First-principles data

1. orthorhombic Sr2SnS3F2 (Pnma, #62): HSE06+D3 volume per atom 20.1 Å^3/atom [measured: volume = 20.79 Å³/atom (diffraction)]
2. spinel ZnCr2S4: BLYP volume per atom 19.0 Å^3/atom [measured: volume = 17.78 Å³/atom (diffraction)]